Computed values

Compound & Symmetry & Case & Functional & Result & experiment \\
\hline
LiAg3O2 & Ibam & - & PBE & magnetic moment 0.00 μB/atom & - \\
KCoF4 & Pnma & - & r2SCAN+U & volume 14.6 Å³/atom & - \\
monoclinic lithium orthotantalate & P2/c, #13 & - & PBE & calculated least direct gap 4.55 eV & Li3TaO4 (alloy, Fm-3m): smallest direct gap = 4.95 eV (diffuse reflectance) \\
U2Rh3Si & R-3m & - & PBE & volume 16.9 Å³/atom & - \\
tetragonal Li₂La₂Ti₃O₁₀ & I4/mmm, #139 & - & r2SCAN & magnetic moment 0.00 μB/atom & - \\
KSbTe2 & C2/c & - & r2SCANh & volume 40.9 Å³/atom & - \\
cubic K₂NbSbO₆ & Fm3̄m, #225 & - & PBE & volume 13.0 Å³/atom & - \\
triclinic LiVTe₂O₉ & P1̄, #2 & - & r2SCAN+U & formation energy -1.53 eV/atom & - \\
KAlTiO4 & I-4 & - & r2SCAN & shear modulus 13 GPa; Young's modulus 35 GPa & - \\
hexagonal YAlCO & P6₃mc, #186 & - & HSE06 & calculated band gap 2.20 eV & - \\
tetragonal SiCO₄ & I4̄, #82 & - & an optimally tuned hybrid & calculated band gap 11.37 eV & - \\
TiGe3 & Cmcm & - & r2SCAN & formation energy -0.18 eV/atom & - \\
trigonal Li₃Nd₂ErSe₂S₄ & P3̄m1, #164 & (0001) surface plane & r2SCAN & surface energy 0.32 J/m2 & - \\
orthorhombic KAgLa₂S₄ & Cmcm, #63 & - & r2SCAN+D3 & calculated least direct gap 1.87 eV & - \\
tetragonal strontium nickel molybdate & I4/m, #87 & - & PBEsol+DMFT at 600 K & magnetic ions' share of the states at the poorer edge of that gap 1 % & - \\
monoclinic Cd₃ZnTe₂Se₂ & Pc, #7 & - & r2SCAN & volume 30.1 Å³/atom & - \\